{"compound": "hexagonal LiO", "space_group": "P63/mmc", "system": "at 3 GPa", "method": "PET-MAD-S 1.6+D3(BJ) (machine-learned potential)", "average lattice thermal conductivity at 300 K [W m-1 K-1]": 11.57, "basal-plane (⊥ c) lattice thermal conductivity at T = 300 K [W m-1 K-1]": 13.00, "c-axis lattice thermal conductivity at 300 K [W m-1 K-1]": 8.724, "orientation-averaged phonon thermal conductivity at 300 K for isotopically pure material [W m-1 K-1]": 11.77}
{"compound": "PdK2C2", "space_group": "P-3m1", "method": "PET-OMAD-S (machine-learned potential)", "average lattice thermal conductivity at 300 K [W m-1 K-1]": 5.500, "basal-plane (⊥ c) lattice thermal conductivity at T = 300 K [W m-1 K-1]": 1.746, "c-axis lattice thermal conductivity at 300 K [W m-1 K-1]": 13.01, "orientation-averaged phonon thermal conductivity at 300 K for isotopically pure material [W m-1 K-1]": 5.724}
{"compound": "wurtzite AlN", "system": "under uniaxial strain of +2% in the [11-20] direction", "method": "PET-OMAD-S (machine-learned potential)", "average lattice thermal conductivity at 300 K [W m-1 K-1]": 279.6, "basal-plane (⊥ c) lattice thermal conductivity at T = 300 K [W m-1 K-1]": 287.5, "c-axis lattice thermal conductivity at 300 K [W m-1 K-1]": 263.7, "orientation-averaged phonon thermal conductivity at 300 K for isotopically pure material [W m-1 K-1]": 279.9, "experiment": "unstrained AlN (P63mc): thermal conductivity = 180 W/(m K) (ceramic, sintered); unstrained AlN (wurtzite, P63mc): thermal conductivity = 260 W/(m K), thermal conductivity = 180 W/(m K) (ceramic)"}
{"compound": "Ruddlesden-Popper TiSr2O4", "system": "biaxial ε∥ = -1%, (001) plane", "method": "PET-MAD-S 1.6 (machine-learned potential)", "average lattice thermal conductivity at 300 K [W m-1 K-1]": 6.997, "basal-plane (⊥ c) lattice thermal conductivity at T = 300 K [W m-1 K-1]": 7.873, "c-axis lattice thermal conductivity at 300 K [W m-1 K-1]": 5.244, "orientation-averaged phonon thermal conductivity at 300 K for isotopically pure material [W m-1 K-1]": 7.026, "experiment": "TiSr2O4 (I4/mmm): thermal conductivity = 2.9 W/(m K) (film, 200 nm, along c, 295 K, time-domain thermoreflectance)"}
{"compound": "alpha-B", "method": "PET-MAD-S 1.6 (machine-learned potential)", "average lattice thermal conductivity at 300 K [W m-1 K-1]": 95.99, "basal-plane (⊥ c) lattice thermal conductivity at T = 300 K [W m-1 K-1]": 88.00, "c-axis lattice thermal conductivity at 300 K [W m-1 K-1]": 112.0, "orientation-averaged phonon thermal conductivity at 300 K for isotopically pure material [W m-1 K-1]": 109.8, "experiment": "B (phase not stated): thermal conductivity = 27.6 W/(m K) (300 K), thermal conductivity = 27 W/(m K) (300 K); B (β, R-3m): thermal conductivity = 0.27 W/(cm K) (single crystal, 290 K, averaged over crystal directions)"}
{"compound": "chalcopyrite NaPN2", "space_group": "I-42d", "method": "PET-OMAD-S (machine-learned potential)", "average lattice thermal conductivity at 300 K [W m-1 K-1]": 15.32, "basal-plane (⊥ c) lattice thermal conductivity at T = 300 K [W m-1 K-1]": 16.82, "c-axis lattice thermal conductivity at 300 K [W m-1 K-1]": 12.32, "orientation-averaged phonon thermal conductivity at 300 K for isotopically pure material [W m-1 K-1]": 15.33}
{"compound": "marcasite FeS2", "space_group": "Pnnm", "method": "PBEsol", "average lattice thermal conductivity at 300 K [W m-1 K-1]": 67.67, "orientation-averaged phonon thermal conductivity at 300 K for isotopically pure material [W m-1 K-1]": 73.56, "experiment": "FeS2 (pyrite, Pa-3): thermal conductivity = 37.9 W/(m K) (273 K)"}
{"compound": "Al4PSb3", "space_group": "R3m", "method": "PET-OMat-S (machine-learned potential)", "average lattice thermal conductivity at 300 K [W m-1 K-1]": 18.05, "basal-plane (⊥ c) lattice thermal conductivity at T = 300 K [W m-1 K-1]": 20.22, "orientation-averaged phonon thermal conductivity at 300 K for isotopically pure material [W m-1 K-1]": 18.29}
{"compound": "CaSiO3", "space_group": "R-3c", "method": "PET-OMat-S (machine-learned potential)", "average lattice thermal conductivity at 300 K [W m-1 K-1]": 5.719, "basal-plane (⊥ c) lattice thermal conductivity at T = 300 K [W m-1 K-1]": 5.965, "c-axis lattice thermal conductivity at 300 K [W m-1 K-1]": 5.226, "orientation-averaged phonon thermal conductivity at 300 K for isotopically pure material [W m-1 K-1]": 5.745, "experiment": "CaSiO3 (wollastonite, P-1): thermal conductivity = 4.03 W/(m K) (polycrystal, 298 K, mineral aggregate, average over orientations), thermal conductivity = 2.5 W/(m K)"}
{"compound": "Li2O", "space_group": "Fm-3m", "system": "+1.2% biaxial strain in the (111) plane", "method": "PET-OMat-S (machine-learned potential)", "average lattice thermal conductivity at 300 K [W m-1 K-1]": 17.05, "basal-plane (⊥ c) lattice thermal conductivity at T = 300 K [W m-1 K-1]": 16.30, "c-axis lattice thermal conductivity at 300 K [W m-1 K-1]": 18.57, "orientation-averaged phonon thermal conductivity at 300 K for isotopically pure material [W m-1 K-1]": 17.55}
{"compound": "Mg2CaSb2", "space_group": "P-3m1", "method": "PET-MAD-S 1.6 (machine-learned potential)", "average lattice thermal conductivity at 300 K [W m-1 K-1]": 4.769, "basal-plane (⊥ c) lattice thermal conductivity at T = 300 K [W m-1 K-1]": 4.800, "c-axis lattice thermal conductivity at 300 K [W m-1 K-1]": 4.707, "orientation-averaged phonon thermal conductivity at 300 K for isotopically pure material [W m-1 K-1]": 4.827, "experiment": "thermal conductivity = 4.55 W/(m K) (polycrystal, 295 K, laser flash)"}
{"compound": "CaF2", "space_group": "Fm-3m", "method": "PET-MAD-S 1.6 (machine-learned potential)", "average lattice thermal conductivity at 300 K [W m-1 K-1]": 8.788, "orientation-averaged phonon thermal conductivity at 300 K for isotopically pure material [W m-1 K-1]": 8.828, "experiment": "thermal conductivity = 9.7 W/(m K)"}
{"compound": "β-cristobalite SiO2", "space_group": "I-42d", "method": "PBEsol", "remark": "doubtful", "average lattice thermal conductivity at 300 K [W m-1 K-1]": 10.45, "basal-plane (⊥ c) lattice thermal conductivity at T = 300 K [W m-1 K-1]": 10.84, "c-axis lattice thermal conductivity at 300 K [W m-1 K-1]": 9.671, "orientation-averaged phonon thermal conductivity at 300 K for isotopically pure material [W m-1 K-1]": 10.46, "experiment": "SiO2 (amorphous, fused silica): thermal conductivity = 1.4 W/(m K) (bulk); SiO2 (quartz, P3121): thermal conductivity = 6.82 W/(m K) (single crystal, in the basal plane, 273 K); SiO2 (α): thermal conductivity = 12 W/(m K) (along c, 300 K)"}
{"compound": "Al2ZnO4 spinel", "method": "PET-OMat-S (machine-learned potential)", "average lattice thermal conductivity at 300 K [W m-1 K-1]": 22.83, "orientation-averaged phonon thermal conductivity at 300 K for isotopically pure material [W m-1 K-1]": 23.48, "experiment": "thermal conductivity = 27.3 W/(m K) (ceramic, 97.0% dense, xenon flash)"}
{"compound": "Mg2BaSb2", "space_group": "P-3m1", "method": "PET-OMAD-S+D3(BJ) (machine-learned potential)", "average lattice thermal conductivity at 300 K [W m-1 K-1]": 6.602, "basal-plane (⊥ c) lattice thermal conductivity at T = 300 K [W m-1 K-1]": 6.388, "c-axis lattice thermal conductivity at 300 K [W m-1 K-1]": 7.029, "orientation-averaged phonon thermal conductivity at 300 K for isotopically pure material [W m-1 K-1]": 6.714}
{"compound": "β-SrCN2", "space_group": "R-3m", "system": "biaxial ε∥ = +0.8%, (0001) plane", "method": "PET-OMAD-S (machine-learned potential)", "average lattice thermal conductivity at 300 K [W m-1 K-1]": 8.659, "basal-plane (⊥ c) lattice thermal conductivity at T = 300 K [W m-1 K-1]": 8.601, "c-axis lattice thermal conductivity at 300 K [W m-1 K-1]": 8.774, "orientation-averaged phonon thermal conductivity at 300 K for isotopically pure material [W m-1 K-1]": 8.693}